First-principles data

SnSiO4 (Cmmm, orthorhombic); HSE06@PBE; calculated band-gap energy: 4.0 eV
AlNbO4 (P-4m2, tetragonal), at 20 GPa; PET-OMAD-S (machine-learned potential); lowest q = 0 optical phonon frequency ν_opt (minus sign if imaginary): -138.4 cm⁻¹
SnSi4C5 (I-4m2, tetragonal); PBEsol; average volume per atom: 11 A^3/atom
LiCdSn (P6_3/mmc, hexagonal); PBEsol; heat of formation: -0.2 eV per atom
CdZnSe2 (P3m1); PBE+D3; heat of formation: -0.6 eV per atom
LiCuCl2 (P4/mmm, tetragonal); PBE (remark: without LO-TO splitting); top zone-centre optical mode: 210 cm⁻¹
tetragonal PbTiO3 (P4mm), +2.4% biaxial strain in the (001) plane; MACE-MPA-0+D3(BJ) (machine-learned potential); total energy per atom referenced to zero strain: 6.957 meV atom⁻¹; ⟨σ∥⟩ (tension positive): 4.104 GPa
rubidium-intercalated graphite (RbC8); PBE (remark: doubtful); density of states within about 0.4 eV of the Fermi energy: 0.188 states/eV per atom
TaVO5 (P2/m, monoclinic), at 5 GPa; r²SCAN; lattice parameter along the a axis: 3.744 Å; lattice constant b: 3.623 Å; c lattice constant: 12.53 Å; mass density: 6.157 g cm⁻³; mean nearest-neighbour distance: 1.829 Å; minimum first-shell distance around O: 1.732 Å
EuIn2As2 (P6_3/mmc, hexagonal), +2% uniaxial strain along [1-100], other dimensions held; MACE-MPA-0 (machine-learned potential); total energy per atom referenced to zero strain: 2.737 meV atom⁻¹; uniaxial stress (tension positive): 1.513 GPa
α-Zn3P2 (P42/nmc), +2% biaxial strain in the (001) plane; PBEsol; average volume per atom: 18 A^3/atom; vs measured: unstrained Zn3P2 (P42/nmc): volume = 18.59 Å³/atom (diffraction)
Zr2TaCo2Si3 (Cmc2_1, orthorhombic), +0.8% biaxial strain in the (001) plane; PET-OMat-S (machine-learned potential); total energy per atom referenced to zero strain: 1.910 meV atom⁻¹; ⟨σ∥⟩ (tension positive): 2.597 GPa
BaSrZr2S6 (P-6m2, hexagonal); revPBE; average volume per atom: 26 A^3/atom
SnGe7Si4 (P3m1, trigonal), +3% biaxial strain in the (0001) plane; PET-MAD-S 1.6 (machine-learned potential); total energy per atom referenced to zero strain: 19.18 meV atom⁻¹; ⟨σ∥⟩ (tension positive): 4.275 GPa
MnFeCo2Ni4 (Pmm2, orthorhombic); MACE-MPA-0 (machine-learned potential); average volume per atom: 11 A^3/atom
NbCo2 (P6422), at 4.5 GPa; PBE; magnetic moment: 0.1 μB per atom